First-principles data

r2SCAN run on TaSiAs in P4/nmm, (001) face, As termination above Ta finished: outward displacement of the outermost As atoms relative to the slab centre = 0.03 Å
r2SCAN with HSE06 band edges run on benitoite-type KMgP₃O₉, Mg self-interstitial, in the growth that favours it most (remark: further charges may be stable) finished: charge-state +2 formation energy (EF at the VB maximum) = -4.13 eV
r2SCAN+rVV10 with HSE06 band edges run on Rb2SrThS4 in P2/m, S vacancy, site 2m at 0.26 0 0.7 (remark: further charges may be stable) finished: no-phonon line energy for hole trapping by the defect in charge state +1 = 1.85 eV, relaxation energy for hole capture in charge state +1 = 0.72 eV, mean phonon energy ħω for hole capture at q = +1 = 23 meV, S (Huang–Rhys, lower bound) for h⁺ capture at q = +1 = 31.9, classical NMP hole-capture barrier (initial charge state +1) = 0.45 eV, vertical emission energy for radiative hole capture by the +1 state = 1.13 eV
r2SCAN with HSE06 band edges run on distorted perovskite CaHfS₃, Hf monovacancy (remark: further charges may be stable) finished: (2+/4+) CTL above the VBM = 0.21 eV, (2+/4+) CTL below the CBM = 2.13 eV, (0/2+) CTL above the VBM = 0.52 eV, (0/2+) CTL below the CBM = 1.82 eV, (4-/0) CTL above the VBM = 1.13 eV, (4-/0) CTL below the CBM = 1.21 eV
r2SCAN+U run on Sr2FeTaO6 in P21/c, (010) surface, ending in half a plane of O over half a plane of O and Sr2FeTaO2, from the bulk band edges finished: E_vac − E_CBM = 4.0 eV
r2SCAN+rVV10 run on SbOF in Pnma finished: V/N = 14 Å³ per atom; vs experimental value: volume = 16.62 Å³/atom (diffraction)
r2SCAN run on PdP₂ in C2/c, (110) face, Pd termination above P and, on the other side, P termination above P and Pd finished: mean surface excess energy per unit area = 1.40 J m-2, unoccupied surface-state position below the conduction band edge = 0.35 eV, average isotropic surface stress (positive = tensile) = 2.1 N/m
HSE06 run on LiNbₓTa₁₋ₓO₃ (x = 0.5) in R3c, random-alloy phase finished: calculated band gap Eg = 5.1 eV
r2SCAN+U run on FeTaO₄ in P2/c, (001) face, 2 O termination above FeTa finished: calculated energy gap at the surface = 2.26 eV
r2SCAN run on FeGa in R-3m, (11-20) surface, ending in 2 Ga over Fe2Ga2 finished: scalar surface stress ½ Tr f (positive if tensile) = 2.7 N/m
r2SCAN run on Sr₂SiS₄ in P2₁/m, (101̄) face, Sr termination above S finished: outward displacement of the outermost Sr atoms relative to the slab centre = -0.24 Å
r2SCAN+rVV10 with HSE06 band edges run on AgHg₂AlSe₄ in I4̄2m, Se monovacancy, in the growth that favours it most (remark: further charges may be stable) finished: midgap formation energy = 1.27 eV